First-principles data

r2SCAN+U gives Fe8O9 in P-1 a V/N of 11 Å3/atom.

In experiments on VMoO5 (P4/n), the volume is 13.30 Å³/atom (diffraction). r2SCAN+rVV10 gives vanadyl molybdate (VMoO5) in P4/n a V/N of 13 Å3/atom.

r2SCAN+U predicts that RaCr2VO6 in Cmc21 has a V/N of 14 Å3/atom.

r2SCAN+rVV10 predicts that Li3InBi2 in I-42d has a V/N of 26 Å3/atom.

Experimentally, IrTe2 (C2) has a volume of 23.77 Å³/atom (100 K, diffraction). r2SCAN+rVV10 gives triclinic iridium ditelluride in P-1 a V/N of 24 Å3/atom.

r2SCAN+rVV10 predicts that Tl4CaTe3 in I4/mcm has a V/N of 32 Å3/atom.

PBE0 predicts that tetragonal Sr2MgTeO6 has a V/N of 12 Å3/atom.

DFT-PBEsol gives ScTi3Zn4 in Im-3m a V/N of 16 Å3/atom.

DFT-r2SCAN gives CsBa5Ta4Nb2O18 in P4/mmm a V/N of 14 Å3/atom.

DFT-HSE06 predicts that ordered Ta1.25Nb0.75O3 in P1 has a V/N of 14 Å3/atom.

DFT-r2SCAN gives AlSi4C4N in Pmc21 a V/N of 10 Å3/atom.

DFT-r2SCAN predicts that Ba4Tc6O19 in I23 has a V/N of 14 Å3/atom.

r2SCAN+rVV10 predicts that ScTe4 in P4/mcc has a V/N of 31 Å3/atom.

DFT-r2SCAN predicts that Ta10Ga5GeC2 in Amm2 has a V/N of 15 Å3/atom.

DFT-r2SCAN gives Hf3Co2Cu2Sb4 in Cmm2 a V/N of 20 Å3/atom.

As measured, WO3 (P21/c) has a volume of 13.22 Å³/atom (diffraction). DFT-HSE06 gives tungstia (WO3) in Iba2 a V/N of 16 Å3/atom.

r2SCAN+U predicts that NH4CuSO3 in R-3 has a V/N of 10 Å3/atom.

r2SCAN+rVV10 predicts that LiNiGa2 in P4/mmm has a V/N of 13 Å3/atom.

DFT-r2SCAN predicts that Ni2Ga3Ge in Pnma has a V/N of 15 Å3/atom.

DFT-PBEsol gives ZnGa2Al3 in P-3m1 a V/N of 16 Å3/atom.

r2SCAN+rVV10 predicts that GeSiHI in P3m1 has a V/N of 24 Å3/atom.

DFT-r2SCAN predicts that VRu3C in Pm-3m has a V/N of 13 Å3/atom.

DFT-r2SCAN gives AgGaSnSiP4 in Pc a V/N of 21 Å3/atom.

DFT-r2SCAN predicts that YAg3OCl4 in P4/nmm has a V/N of 20 Å3/atom.

DFT-r2SCAN predicts that Cs2HgCd2Te3S in C2 (no spin) has a V/N of 38 Å3/atom.

Experimentally, GeSe (Pnma) has a volume of 22.91 Å³/atom (diffraction). r2SCAN+D4 gives germanium(II) selenide (GeSe) in Cmc21 a V/N of 24 Å3/atom.

r2SCAN+rVV10 gives Mg6Se7 in P-3m1 a V/N of 21 Å3/atom.

DFT-r2SCAN predicts that ordered Ga0.25Al0.75B in R-3m has a V/N of 10 Å3/atom.

DFT-r2SCAN gives Cu4Au7Ge in P4/mmm a V/N of 15 Å3/atom.

r2SCAN+rVV10 gives BaCu2GeSe4 in P3121 a V/N of 25 Å3/atom.

DFT-r2SCAN gives La4InS3 in Pm-3m a V/N of 28 Å3/atom.

vdW-DF3-opt2 gives Ta2In2CS2 in R-3m a V/N of 19 Å3/atom.